Calculations on As1 Cu3 Se4 (space group I-42m, no. 121) with DFT-r2SCAN yield a density of 5.64 g/cm³, an energy above competing phases of -8 meV/atom, a cohesive energy of 3.28 eV/atom and a states at Fermi level of 0.25 per eV per atom. When it is measured, the density is 5.61 g/cm³. Calculations on H2 O2 S2 Zn3 (space group Fdd2, no. 43) with r2SCAN+rVV10 yield a density of 3.95 g/cm³, an energy above competing phases of 55 meV/atom and a cohesive energy of 3.50 eV/atom. With DFT-r2SCAN, we obtain for a (102)-oriented Be2 Ge1 N4 Si1 surface (space group I-4, no. 82) (remark: may be polar) a surface energy of 2.66 J/m2. Calculations on GaTi2Sn8TaO16 (space group C222) with r2SCAN+U yield a net magnetic moment of 0.00 μB/atom. Calculations on ThNbC2 (space group Pnma) with DFT-PBEsol yield a density of 9.89 g/cm³, an energy above competing phases of 10 meV/atom and a states at Fermi level of 0.32 per eV per atom. With r2SCAN+rVV10, we obtain for MgRu2OsSi4 (space group P-1) a bulk modulus of 204 GPa. With DFT-r2SCAN, we obtain for Au1 Mn7 Pt23 Th1 (space group Amm2, no. 38) a density of 17.69 g/cm³, an energy above competing phases of 58 meV/atom, a cohesive energy of 5.63 eV/atom and a states at Fermi level of 0.73 per eV per atom. With a hybrid's calculation of manganese's light (HSE06 ΔSCF on r2SCAN+U's structure, scaled to measurement), we obtain for Cd1 Cl1 F2 Tl1 (space group P4mm, no. 99) an energy of Mn²⁺'s emission of 2.18 eV. With DFT-HSE06, we obtain for BaMg4Te5 (space group P213) a computed least direct gap of 3.06 eV. With G0W0 with spin-orbit coupling, we obtain for normal spinel Mg2SnO4 a computed band gap of 4.76 eV. With DFT-r2SCAN, we obtain for Ac1 C2 Ni1 (space group Cc, no. 9) a density of 8.63 g/cm³, an energy above competing phases of 34 meV/atom, a cohesive energy of 6.05 eV/atom and a states at Fermi level of 0.41 per eV per atom. With DFT-r2SCAN, we obtain for a (010)-oriented Ca1 O4 Ta2 surface (space group Pmm2, no. 25) an ionization energy of 2.25 eV. Calculations on Cs1 Rb1 Si1 Te3 (space group P-1, no. 2) with DFT-PBEsol yield a bulk modulus of 10 GPa. With r2SCAN+rVV10, against HSE06's band edges, we obtain for a lithium substitutional on magnesium (Li_{Mg}) in Mg3 S1 Se2 (space group P-3m1, no. 164) (remark: with a trapped carrier that spread in a larger cell) a dopant acceptor level above the valence-band top of 0.38 eV and a defect's deepest level, from the nearer band edge of 0.38 eV. Calculations on Mo2 N3 Ti2 (space group Cmmm, no. 65) with DFT-PBEsol yield a net magnetic moment of 0.00 μB/atom. With DFT-r2SCAN, we obtain for N11 Nd3 Si6 (space group P4bm, no. 100) a volume of 12.3 Å³/atom.